Calculated properties

| formula | symmetry | case | method | remark | result | observed |
|---|---|---|---|---|---|---|
| monoclinic C7H8N4S | P21, #4 | 2 GPa | SevenNet-0+D3(BJ) (machine-learned potential) | - | volume per atom 8.5 Å3/atom | C7H8N4S (P21) at ambient pressure: volume 10.49 Å³/atom (296 K, diffraction) |
| rhombohedral In2Ga2PSb3 | R3m, #160 | - | GGA-PBEsol | - | volume per atom 29.3 Å3/atom | - |
| trigonal SrCd2Sb2 | P-3m1, #164 | - | r²SCAN | - | ΔH_f -0.65 eV per atom | - |
| tetragonal Fe5B2Si | I4/mcm, #140 | - | r²SCAN | - | density of states within about 0.4 eV of the Fermi energy 0.541 states/eV per atom; spin polarization around the Fermi energy -40.92 %; largest local magnetic moment (spin contribution) 2.589 μ_B | - |
| triclinic C4H4Cl2 | P-1, #2 | - | DD-RSH-CAM | - | calculated minimum direct energy gap 5.672 eV | - |
| rhombohedral PdNi6 | R-3m, #166 | with the lattice vectors of FeNi6 | GGA-PBEsol | - | net magnetic moment μ 0.55 μ_B/atom | - |
| Ag2CdGeS3Se | Cm | - | HSE | - | calculated minimum direct energy gap 1.419 eV; Voigt–Reuss–Hill shear modulus 17.86 GPa; E_Hill 48.33 GPa; Poisson's ratio ν_H in the Hill approximation 0.353; polycrystalline longitudinal sound velocity 3.980 km/s; aggregate shear-wave velocity V_S 1.895 km/s | - |
| cubic CsGaCl3 | Pm-3m, #221 | initialized in the P1 phase | LDA | - | density of states within about 0.2 eV of the Fermi energy 0.170 states/eV per atom; structural energy difference relative to the Pm-3m form 0.00 meV per atom | - |
| monoclinic Ba2LuWO6 | C2/m, #12 | with the lattice vectors of Ca2LuWO6 | GGA-PBEsol | - | density of states within about 0.2 eV of the Fermi energy 0.228 states/eV per atom | - |
| TaNbCo4Mo2 | P-4m2 | +1% biaxial strain in the (001) plane | PET-OMat-S (machine-learned potential) | - | E(ε) − E(0) 1.425 meV per atom; average in-plane stress (tensile positive) 1.717 GPa | - |
| 2H-NbS2 | - | relaxed from the trigonal prismatic 2H phase | rVV10 | - | incompressibility 52 GPa | NbS2 (3-layer polytype, R3m): bulk modulus 57 GPa (powder X-ray diffraction in a diamond anvil cell to 14 GPa) |
| Ba3CaGe2O8 | P-3m1 | - | MACE-MPA-0 (machine-learned potential) | - | volume per atom 16.7 Å3/atom | - |
| tetragonal Fe6AlGe | P4/mmm, #123 | - | HSE | - | calculated E_gap 0.00 eV | - |
| rhombohedral RbK4CuBi2 | R-3m, #166 | - | GGA-PBEsol | - | volume per atom 37.3 Å3/atom | - |
| rhombohedral CdGeO3 | R-3c, #167 | 10 GPa | GGA-PBEsol | - | volume per atom 9.9 Å3/atom | CdGeO3 (C2/c) at ambient pressure: volume 12.98 Å³/atom (diffraction) |
| monoclinic Rb3KCd2Pb2 | Pm, #6 | - | GGA-PBEsol | - | incompressibility 13 GPa | - |
| orthorhombic SiCl2F3I | Cmce, #64 | 0.5 GPa | rVV10 | - | electron band mass 1.27 mₑ | - |
| CdHg2ZnS4 | P1 | - | HSE | - | ΔH_f -0.52 eV per atom | - |
| rhombohedral Ti3MoN4 | R-3m, #166 | (0001) in-plane biaxial strain of +3% | MACE-MPA-0 (machine-learned potential) | - | E(ε) − E(0) 17.95 meV per atom; average in-plane stress (tensile positive) 9.703 GPa | - |
| hexagonal Gd2O3 | - | (10-10) in-plane biaxial strain of +1.5% | HSE | - | largest local magnetic moment (spin contribution) 6.845 μ_B | - |
| rhombohedral CoRh3Sb4S4 | R3, #146 | - | TASK | - | harmonic mean of the directional hole effective masses 0.433 mₑ | - |
| wurtzite GaP | - | 2 GPa | DD-RSH-CAM | - | calculated minimum direct energy gap 2.259 eV | GaP (P63mc): band gap 2.19 eV (nanostructure, film, 10 K, photoluminescence excitation) |
| tetragonal SnGe4Se3Te2 | I4mm, #107 | (110) in-plane biaxial strain of -2% | r²SCAN | - | (110) out-of-plane strain 0.102 % | - |
| ScMn3Ag12 | P4/mmm | - | GGA-PBEsol | not the ground state | ρ_calc 9.344 g/cm^3; nearest-neighbor distance averaged over all atoms 2.845 Å; lattice parameter a 4.061 Å; cell length c 16.21 Å; average of the 12 shortest interatomic distances from the Ag site 2.870 Å | - |